DFT results

With r2SCAN meta-GGA, we obtain for Sn2SiGe2 (R3m, No. 160) ((0001) biaxial strain, ε = +1.2%) a cell parameter a of 4.280 Å, a unit-cell edge length c of 51.93 Å, a mass per unit volume of 4.967 g/cm^3, a mean NN distance of 2.549 Å, a distance from silicon to the closest atom in its first coordination shell of 2.402 Å and a maximum first-shell bond length around silicon of 2.616 Å. Calculations on Cd3Hg2S4Te (R3m, No. 160) ((10-10) biaxial strain, ε = +0.75%) with r2SCAN meta-GGA yield a cell parameter a of 4.242 Å, a unit-cell edge length c of 52.73 Å, a mass per unit volume of 5.979 g/cm^3, a mean NN distance of 2.582 Å, a distance from mercury to the closest atom in its first coordination shell of 2.546 Å and a maximum first-shell bond length around mercury of 2.847 Å. Calculations on RuGe (C2/m, No. 12) (uniaxial strain ∥ [001]: -1%) with DFT (PBEsol) yield a cell parameter a of 11.68 Å, a lattice parameter b of 3.860 Å, a unit-cell edge length c of 5.492 Å, a mass per unit volume of 9.594 g/cm^3, a mean NN distance of 2.506 Å and a distance from ruthenium to the closest atom in its first coordination shell of 2.477 Å. Calculations on C5H6IN3O2 (P212121) (at 2 GPa) with r2SCAN+D3(BJ) yield a cell parameter a of 6.590 Å, a lattice parameter b of 8.277 Å, a unit-cell edge length c of 13.45 Å, a mass per unit volume of 2.419 g/cm^3, a mean NN distance of 1.199 Å and a distance from oxygen to the closest atom in its first coordination shell of 1.230 Å. Measurements on C5H6IN3O2 (P212121) find a = 6.702, b = 9.243, c = 13.476 Å (173 K, diffraction, on the paper's own axes). With r2SCAN meta-GGA, we obtain for HfZnN2 (I4_1/amd, No. 141) a cell parameter a of 4.342 Å, a unit-cell edge length c of 9.574 Å, a mass per unit volume of 10.01 g/cm^3 and a mean NN distance of 2.179 Å. With DFT (PBEsol), we obtain for Ga2SSe2 (Cc, No. 9) a cell parameter a of 11.45 Å, a lattice parameter b of 6.555 Å, a unit-cell edge length c of 7.315 Å, a mass per unit volume of 4.647 g/cm^3 and a lattice parameter β (conventional cell) of 120.9 deg. Calculations on SnTeS4 (P2/m, No. 10) with HSE06+D3 yield a cell parameter a of 6.078 Å, a lattice parameter b of 3.706 Å, a unit-cell edge length c of 6.447 Å, a mass per unit volume of 4.283 g/cm^3, a mean NN distance of 2.580 Å and a lattice parameter β (conventional cell) of 90.00 deg. Calculations on MoRaF6 (R-3m, No. 166) ((11-20) biaxial strain, ε = +2%) with r2SCAN meta-GGA yield a cell parameter a of 7.734 Å, a unit-cell edge length c of 7.602 Å, a mass per unit volume of 5.615 g/cm^3, a mean NN distance of 2.071 Å, a distance from fluorine to the closest atom in its first coordination shell of 1.944 Å and a maximum first-shell bond length around fluorine of 1.979 Å. Calculations on Ta2HfSe4 (C2/m, No. 12) with DFT (PBEsol) yield a cell parameter a of 14.17 Å, a lattice parameter b of 3.410 Å, a unit-cell edge length c of 6.308 Å, a mass per unit volume of 10.20 g/cm^3, a mean NN distance of 2.613 Å and a lattice parameter β (conventional cell) of 113.8 deg. With r2SCAN meta-GGA, we obtain for WNb6 (R-3, No. 148) a cell parameter a of 12.29 Å, a unit-cell edge length c of 2.828 Å, a mass per unit volume of 9.983 g/cm^3 and a mean NN distance of 2.813 Å. Calculations on Co5Ge (P-3m1, No. 164) with r2SCAN meta-GGA yield a cell parameter a of 3.999 Å, a unit-cell edge length c of 4.910 Å, a mass per unit volume of 8.969 g/cm^3, a mean NN distance of 2.421 Å, a distance from germanium to the closest atom in its first coordination shell of 2.445 Å and a maximum first-shell bond length around germanium of 2.455 Å. With r2SCAN meta-GGA, we obtain for GaB2As3 (P6_3mc, No. 186) ((0001) biaxial strain, ε = +0.5%) a cell parameter a of 3.582 Å, a unit-cell edge length c of 17.99 Å, a mass per unit volume of 5.250 g/cm^3, a mean NN distance of 2.142 Å, a distance from arsenic to the closest atom in its first coordination shell of 2.079 Å and a maximum first-shell bond length around arsenic of 2.432 Å. Calculations on Cu4W3NbTi4 (P-1, No. 2) (at 10 GPa) with r2SCAN meta-GGA yield a cell parameter a of 6.222 Å, a lattice parameter b of 6.226 Å, a unit-cell edge length c of 9.250 Å, a mass per unit volume of 10.73 g/cm^3, a mean NN distance of 2.597 Å and a distance from niobium to the closest atom in its first coordination shell of 2.686 Å. Calculations on CoFe3Nb2 (R-3m, No. 166) with r2SCAN meta-GGA yield a cell parameter a of 4.888 Å, a unit-cell edge length c of 11.83 Å, a mass per unit volume of 8.390 g/cm^3 and a mean NN distance of 2.562 Å. With r2SCAN meta-GGA, we obtain for SnSi2O6 (C222, No. 21) ((001) biaxial strain, ε = -1.2%) a cell parameter a of 5.126 Å, a lattice parameter b of 9.440 Å, a unit-cell edge length c of 5.963 Å, a mass per unit volume of 3.118 g/cm^3, a mean NN distance of 1.643 Å and a distance from oxygen to the closest atom in its first coordination shell of 1.604 Å. Calculations on Xe (Im-3m, No. 229) (at 3 GPa) with HSE06+D3 yield a cell parameter a of 4.517 Å, a mass per unit volume of 4.730 g/cm^3, a mean NN distance of 3.912 Å, a distance from xenon to the closest atom in its first coordination shell of 3.912 Å, a maximum first-shell bond length around xenon of 3.912 Å and a relative change in volume ΔV/V0 of -36.72 %. Measurements on Xe (solid, Fm-3m) at ambient pressure find a density of 3.78 g/cm³ (solid, cryogenic). With DFT (PBEsol), we obtain for MgAgCaSr (Pm, No. 6) a cell parameter a of 6.485 Å, a lattice parameter b of 4.638 Å, a unit-cell edge length c of 8.913 Å, a mass per unit volume of 3.452 g/cm^3 and a mean NN distance of 3.057 Å. With r2SCAN meta-GGA, we obtain for Sn8PdAgNi4 (C2/m, No. 12) ((001) biaxial strain, ε = -3%) a cell parameter a of 17.44 Å, a lattice parameter b of 4.057 Å, a unit-cell edge length c of 7.503 Å, a mass per unit volume of 8.811 g/cm^3, a mean NN distance of 2.587 Å and a distance from silver to the closest atom in its first coordination shell of 2.573 Å. With r2SCAN meta-GGA, we obtain for AlGaSTeSe (P1, No. 1) ((100) biaxial strain, ε = -0.5%) a cell parameter a of 6.902 Å, a lattice parameter b of 7.985 Å, a unit-cell edge length c of 10.45 Å, a mass per unit volume of 4.188 g/cm^3, a mean NN distance of 2.336 Å and a distance from gallium to the closest atom in its first coordination shell of 2.208 Å. Calculations on Sr2AlSbO6 (Fm-3m) with DFT (PBEsol) yield a cell parameter a of 7.775 Å, a mass per unit volume of 5.935 g/cm^3 and a mean NN distance of 2.085 Å. Calculations on Zr3PbBa2O9 (C2, No. 5) ((100) biaxial strain, ε = +2.4%) with r2SCAN meta-GGA yield a cell parameter a of 10.11 Å, a lattice parameter b of 6.110 Å, a unit-cell edge length c of 7.438 Å, a mass per unit volume of 6.505 g/cm^3, a mean NN distance of 2.198 Å and a distance from zirconium to the closest atom in its first coordination shell of 2.050 Å. Calculations on FeRh4 (R-3m, No. 166) (at 4 GPa) with DFT (PBEsol) yield a cell parameter a of 2.644 Å, a unit-cell edge length c of 32.06 Å, a mass per unit volume of 12.00 g/cm^3, a mean NN distance of 2.589 Å, a distance from rhodium to the closest atom in its first coordination shell of 2.553 Å and a maximum first-shell bond length around rhodium of 2.689 Å. With r2SCAN meta-GGA, we obtain for AlGaIn2N4 (Amm2, No. 38) a cell parameter a of 3.317 Å, a lattice parameter b of 6.639 Å, a unit-cell edge length c of 9.522 Å, a mass per unit volume of 6.056 g/cm^3 and a mean NN distance of 1.985 Å. With HSE06+D3, we obtain for H8TiN2F6 (P-3m1, No. 164) (at 2 GPa) a cell parameter a of 5.816 Å, a unit-cell edge length c of 4.593 Å, a mass per unit volume of 2.443 g/cm^3, a mean NN distance of 1.368 Å, a distance from fluorine to the closest atom in its first coordination shell of 1.865 Å and a maximum first-shell bond length around fluorine of 2.328 Å. In the lab, H8TiN2F6 (P-3m1) at ambient pressure shows a = 5.92, c = 4.702 Å (diffraction). With r2SCAN meta-GGA, we obtain for Ga3Cr7 (C2/m, No. 12) (remark: doubtful: two programs disagree under PBEsol) a cell parameter a of 13.19 Å. Calculations on Ag2InO4 (I41/a) with r2SCAN meta-GGA yield a cell parameter a of 5.784 Å, a unit-cell edge length c of 10.05 Å, a mass per unit volume of 7.791 g/cm^3 and a mean NN distance of 2.087 Å. Calculations on alpha-PtTi ((100) biaxial strain, ε = -2%) with r2SCAN meta-GGA yield a cell parameter a of 4.685 Å, a lattice parameter b of 2.708 Å, a unit-cell edge length c of 4.759 Å, a mass per unit volume of 13.36 g/cm^3, a mean NN distance of 2.707 Å and a distance from platinum to the closest atom in its first coordination shell of 2.707 Å. In experiments on PtTi (Pmma), a = 4.592, b = 2.761, c = 4.838 Å (powder, on the paper's own axes). With r2SCAN meta-GGA, we obtain for FeHf3 (Cmcm, No. 63) ((001) biaxial strain, ε = +3%) a cell parameter a of 3.315 Å, a lattice parameter b of 11.14 Å, a unit-cell edge length c of 8.468 Å, a mass per unit volume of 12.56 g/cm^3, a mean NN distance of 2.589 Å and a distance from hafnium to the closest atom in its first coordination shell of 2.565 Å. With r2SCAN meta-GGA, we obtain for WRh2MnO8 (Cmmm, No. 65) ((100) biaxial strain, ε = -1.2%) a cell parameter a of 6.470 Å, a lattice parameter b of 6.385 Å, a unit-cell edge length c of 5.993 Å, a mass per unit volume of 7.681 g/cm^3, a mean NN distance of 1.931 Å and a distance from tungsten to the closest atom in its first coordination shell of 1.923 Å. Calculations on Zn2Hg3Mg2Te7 (R3m, No. 160) with HSE06 hybrid DFT yield a cell parameter a of 4.534 Å, a unit-cell edge length c of 77.95 Å, a mass per unit volume of 6.011 g/cm^3 and a mean NN distance of 2.755 Å. Calculations on In2AgF7 (R-3m, No. 166) (uniaxial strain ∥ [0001]: -1.5%) with HSE06 hybrid DFT yield a cell parameter a of 3.840 Å, a unit-cell edge length c of 31.65 Å, a mass per unit volume of 5.799 g/cm^3, a mean NN distance of 2.179 Å, a distance from silver to the closest atom in its first coordination shell of 2.511 Å and a maximum first-shell bond length around silver of 2.753 Å. With r2SCAN meta-GGA, we obtain for Nb2Ta3CN4 (P3m1, No. 156) a cell parameter a of 2.963 Å, a unit-cell edge length c of 14.38 Å, a mass per unit volume of 12.10 g/cm^3 and a mean NN distance of 2.220 Å.